Calculated properties

Q: What does derived from AMSET without the carriers' screening of phonons (r2SCAN's bands fitted to HSE06's, with spin-orbit coupling), and from the phonons' Boltzmann equation (r2SCAN+rVV10) give for BaIn2Te4 [Cccm]?
A: The peak n-type ZT at 600 K with the lattice thermal conductivity scaled from 300 K is 0.326.

Q: What does r2SCAN give for the PdSi64 (100) surface [P-43m] (remark: may be polar)?
A: The surface formation energy is 1.53 J m⁻².

Q: What does r2SCAN give for the (100) surface of CaMnO3 [Pnma]?
A: The surface formation energy is 1.36 J m⁻².

Q: What does r2SCAN give for Mg2CdZnO4 [Pmn21]?
A: The D_calc is 4.71 g/cm^3, the ΔE vs. competing phases is 77 meV per atom and the cohesive energy is 4.30 eV per atom.

Q: What does r2SCAN+rVV10 give for Sc5Bi2 [Cmcm]?
A: The V/N is 24.4 Å³/atom.

Q: What does r2SCAN give for YSc2S4 [Cmcm]?
A: The V/N is 20.3 Å³/atom.

Task: estimate the r2SCAN result for Cd6SnO8 [Fm-3m].
Answer: lattice thermal conductivity along the a axis at room temperature from the Boltzmann transport equation with r2SCAN 4.28 W m⁻¹ K⁻¹, κ_lat,b (300 K, BTE, r2SCAN) 4.28 W m⁻¹ K⁻¹, lattice thermal conductivity κ_L in the c direction at room temperature from the phonon BTE with the r2SCAN functional 4.28 W m⁻¹ K⁻¹, phonon mean-free-path at a normalised accumulated thermal conductivity of 0.5 at room temperature (Peierls–Boltzmann equation, r²SCAN) 48.7 nm, mean κ_lat at room temperature with no phonon–isotope scattering (r2SCAN phonon BTE) 4.31 W m⁻¹ K⁻¹ and four-phonon contribution to the total scattering rate of heat-carrying phonons at room temperature (BTE, r2SCAN) 9.6 %

Q: What does r2SCAN, with independent particles give for CaMg3Bi3 [R3c]?
A: The optical constant k of the film at 248 nm is 2.51 and the n_film(248 nm) is 1.33.

Q: What does r2SCAN+rVV10 give for Pt2Te [Fm-3m]?
A: The ω_p (E ∥ a) is 5.51 eV, the unscreened plasma frequency along b is 5.51 eV, the plasma energy along the c direction is 5.51 eV and the maximum plasma frequency over all directions is 5.51 eV.

Task: estimate the Boltzmann equation in r2SCAN+rVV10 result for Ca2In2SeS4 [P-3m1].
Answer: coherence fraction κ_C/(κ_P + κ_C) at room temperature from r2SCAN BTE calculations 1.98 %, lattice thermal conductivity anisotropy κ_max/κ_min at room temperature (dispersion-corrected r2SCAN) 4.89, worst-direction phonon thermal conductivity k_ph at room temperature (Boltzmann transport, r2SCAN) 2.03 W m⁻¹ K⁻¹, mean fractional phonon linewidth ⟨Γ/ω⟩ at room temperature from vdW-corrected r²SCAN 1.4 % and orientation-averaged phonon thermal conductivity at room temperature from r²SCAN Boltzmann transport calculations 7.31 W m⁻¹ K⁻¹

Q: What does r2SCAN give for α-NbO(PO4)?
A: The theoretical E_g is 3.82 eV.

Q: What does G0W0 with spin-orbit coupling give for SrBi2O(BO3)2 [P63/m]?
A: The theoretical E_g is 3.97 eV.

Task: estimate the r2SCAN result for MgScCrS4 [Imma].
Answer: maximum atomic magnetic moment μ_max 2.79 Bohr magnetons, saturation magnetization 0.00 T and energy of the lowest non-ferromagnetic order relative to the ferromagnetic state -5 meV per magnetic atom

Task: estimate the HSE06 result for MgNb2O6 [Pnma].
Answer: magnetization M 0.00 μB per atom

Task: estimate the r2SCAN result for full-Heusler Co2FeAl.
Answer: formation enthalpy -0.39 eV per atom
When Co2FeAl (alloy, Pm-3m) is measured, the formation enthalpy is -90 kJ/mol (298 K, high-temperature direct synthesis calorimetry).

Q: What does r2SCANh give for Li2CdTiO4 [I-42m]?
A: The optical dielectric constant is 3.49, the wavenumber of the lowest optical phonon at the Γ point is 125 1/cm and the highest zone-centre vibrational frequency including the LO shift is 837 1/cm.

Task: estimate the r2SCAN result for the GaAl4Sb5 (152) surface [Imm2].
Answer: surface formation energy 0.64 J m⁻²

Task: estimate the HSE06 result for hafnon (HfSiO4).
Answer: static dielectric constant 11.3
As measured, HfSiO4 (I41/amd) has a static permittivity of 9.71 (powder, LCR meter at 1 MHz).

Task: estimate the G0W0 with spin-orbit coupling result for In2Si2O7 [P21/c].
Answer: theoretical E_g 5.74 eV

Task: estimate the r2SCAN result for the SrZnOSe (21-30) surface [P63mc].
Answer: surface formation energy 0.63 J m⁻²

Task: estimate the r2SCAN result for face-centered cubic Pb.
Answer: modulus of rigidity (G) 11 GPa and E 29 GPa
When it is measured, the shear modulus is 5.4 GPa (polycrystal, rolled) and the Young's modulus is 16 GPa.

Task: estimate the HSE06, on the structure from r2SCAN, of the electrons alone, at long wavelengths result for BaCrF5 [P212121].
Answer: double refraction 0.028 and refractive index (RI) 1.558

Task: estimate the r2SCAN result for Zr4Rh2N [Fd-3m].
Answer: V/N 17.0 Å³/atom

Q: What does r2SCAN, from the optical spectrum give for Ti4Mn3Rh [Pmmm]?
A: The ω_p,intra is 4.34 eV.

Task: estimate the Boltzmann equation in r2SCAN+U+rVV10, with Cl's mass set to 79.9 result for Ca2MgCl6 [C2/m] (temperature: 300, mass of: Cl, mass: 79.9).
Answer: Tr(κ_ph)/3 at room temperature from the phonon Boltzmann equation at the r2SCAN+U level, with one atomic species assigned a different mass 1.65 W m⁻¹ K⁻¹, lattice thermal conductivity along the most conductive direction at room temperature from the Boltzmann transport equation (r2SCAN+U, atomic mass of one element changed) 2.25 W m⁻¹ K⁻¹, r2SCAN+U BTE phonon thermal conductivity κ_ph in the direction of poorest heat conduction at room temperature, with one element's atomic mass changed 0.51 W m⁻¹ K⁻¹, lattice thermal conductivity anisotropy ratio κ_max/κ_min at room temperature (BTE, r2SCAN+U, one element's mass changed) 4.44, isotopically pure κ_lat at room temperature (orientational average, phonon BTE, r²SCAN+U, mass substitution on one element) 1.66 W m⁻¹ K⁻¹ and average phonon linewidth-to-frequency ratio at room temperature from the r2SCAN+U Boltzmann transport equation with the mass of one element modified 4.90 %

Task: estimate the r2SCAN+rVV10 result for ScGeTe3 [P21/m].
Answer: formation enthalpy -0.68 eV per atom

Task: estimate the r2SCAN result for AlVO4 [P-1].
Answer: V/N 11.8 Å³/atom

Task: estimate the r2SCAN result for LaZnSn [P63/mmc].
Answer: V/N 26.3 Å³/atom

Task: estimate the r2SCAN, with independent particles result for Ba11Mg8Bi14 [C2/m] (gap: HSE06, wavelength: 365, period: 100, width: 30, height: 150).
Answer: n_film(365 nm) 2.81 and optical constant k of the film at 365 nm 2.58

Task: estimate the HSE06 result for Ag3AsS4 [Pmn21].
Answer: magnetization M 0.00 μB per atom

Task: estimate the r2SCAN+U result for Ca2Co(SO3)3 [P-1].
Answer: bulk elastic modulus 50 GPa

Q: What does r2SCAN with the coupling to phonons give for TiVN [P31m] (spin-orbit: if heavy)?
A: The electronic heat capacity coefficient calculated with r2SCAN, after any correction for spin-orbit interaction is 4.25 mJ/(mol K²).